ReSTe in F-43m, (001) in-plane biaxial strain of +0.75% | PBE | strain energy: 0.920 meV per atom | mean in-plane stress (negative in compression): 0.904 GPa
B6P5As in Cm | PET-OMAD-S (machine-learned potential) | ΔHf: -0.36 eV per atom
SmBCO (Sm123), (001) in-plane biaxial strain of -1% | PBEsol | DOS within ~0.4 eV of EF: 0.637 states/eV per atom | degree of spin polarisation around EF: 55.84 % | maximum site-projected spin moment: 4.883 μ_B | strain energy: 2.499 meV per atom | mean in-plane stress (negative in compression): -3.215 GPa
Hf3SnS8 in P-3m1 | rev-vdW-DF2 | CBM effective mass: 0.58 m₀
V2NiS5, isolated sheet, at the lattice parameters of Ta2NiS5 | PBE | mean NN distance: 2.287 Å | out-of-plane distance between the outermost atoms: 3.739 Å | mean V-site bond distance (CN = 8): 2.483 Å
lanthanum copper oxyselenide (LaCuOSe) in P4/nmm, (001) in-plane biaxial strain of +2% | PBEsol (remark: without LO-TO splitting) | ω_max(Γ): 420 cm-1
B20 nickel monosilicide in P2_13 | PBEsol | cell volume per atom: 11.2 A^3/atom [measured: NiSi (Pnma): volume = 12.10 Å³/atom (diffraction)]
Al2NP in R3m | PET-MAD-S 1.6 (machine-learned potential) | minimum optical phonon frequency ω_min at the Γ point (imaginary modes negative): 168.0 cm-1
WMoN2 in R3, (11-20) in-plane biaxial strain of +1.2% | MACE-MPA-0 (machine-learned potential) | strain energy: 7.346 meV per atom | mean in-plane stress (negative in compression): 9.690 GPa
SrCaRu2O6 in I-42m, at 12 GPa | PBEsol | cell volume per atom: 10.9 A^3/atom
HfZrTi3N5 in Imm2 | revPBE | computed E_gap: 0.00 eV
GST-124 (GeSb2Te4), isolated sheet | HSE06@PBE (remark: doubtful) | conduction band minimum below the vacuum level: 4.39 eV
AlBNAs in R3m, biaxially strained by -2.25% in the (0001) plane, cell otherwise fixed | PBE | minimum optical phonon frequency ω_min at the Γ point (imaginary modes negative): 155.9 cm-1
Tl6TeO6 in R-3 | PBEsol | computed E_gap: 1.47 eV
V4Zn5 in I4/mmm | PBE | DOS within ~0.2 eV of EF: 0.695 states/eV per atom
LiZrAu2 in Fm-3m, under 2 GPa | RPBE | DOS within ~0.2 eV of EF: 0.728 states/eV per atom | mean Fermi speed: 4.719 10⁵ m/s
HfGeSi4N8 in R3m | PET-OMAD-S (machine-learned potential) | cell volume per atom: 9.4 A^3/atom
BaSrHf2O6 in Amm2 | PBEsol | hole effective mass mh* harmonically averaged over directions: 0.871 m₀
Cs2Cd2Cl3I3 in P-4m2 | PET-OMAD-S (machine-learned potential) (remark: without LO-TO splitting) | ω_max(Γ): 242 cm-1
InGaAs2 in P3m1, +1.5% biaxial strain in the (11-20) plane | r2SCAN | cell volume per atom: 26.1 A^3/atom
AlGa3SbP3 in R3m, at the lattice parameters of AlGa3AsP3 | PBEsol | mean NN distance: 2.363 Å | mean Sb-site bond distance (CN = 4): 2.510 Å
Ni2OSBr2 in Pmm2, at 4.5 GPa | LDA | cell volume per atom: 15.9 A^3/atom
cubic perovskite calcium metastannate in Pm-3m | LDA | cell volume per atom: 12.5 A^3/atom [measured: volume = 12.28 Å³/atom (diffraction)]
Pb3SnTi2O9 in Cmmm | r2SCAN (remark: doubtful) | hole effective mass mh* harmonically averaged over directions: 0.533 m₀
ZrTa2WN4 in Cmmm, under 3 GPa | PBE | DOS within ~0.2 eV of EF: 0.419 states/eV per atom
MoMnN in Fdd2 | PET-OMat-S (machine-learned potential) | cell volume per atom: 11.1 A^3/atom
KNaFeF4 in I4mm, -2% uniaxial strain parallel to [001] | PBEsol | cell volume per atom: 14.6 A^3/atom
pyrolusite (manganese(IV) oxide), (001) in-plane biaxial strain of -1.5% | PBEsol | a-axis length: 4.310 Å | length of lattice vector c: 2.864 Å | volumetric mass density: 5.427 g/cm3 | mean NN distance: 1.854 Å | d_min(Mn–first shell): 1.854 Å | maximum distance from Mn to its first-shell neighbors: 1.864 Å [measured: unstrained MnO2 (pyrolusite, P42/mnm): a = 4.4, c = 2.874 Å; unstrained MnO2 (β, polianite, P42/mnm): density = 5.2 g/cm³ (well-formed crystals)]
CdZnSSe in Pmm2, -1.6% biaxial strain in the (001) plane | PBE | CBM effective mass: 0.10 m₀
ScAlN2 in Pmn2_1, Pm ordered phase, 50% dissimilar pairs | PBE | cell volume per atom: 12.2 A^3/atom
MgHg2Te3 in I-4m2, -2.4% uniaxial strain along [110], other dimensions held | PBEsol (remark: doubtful: the gap is so narrow that the bands may be crossed or inverted) | computed direct band gap: 0.125 eV
W2Re2S4TeSe3 in Pm, under 0.5 GPa | PBE+D3(BJ) | a-axis length: 5.603 Å | b: 3.210 Å | length of lattice vector c: 12.53 Å | volumetric mass density: 9.086 g/cm3 | mean NN distance: 2.446 Å | d_min(Re–first shell): 2.361 Å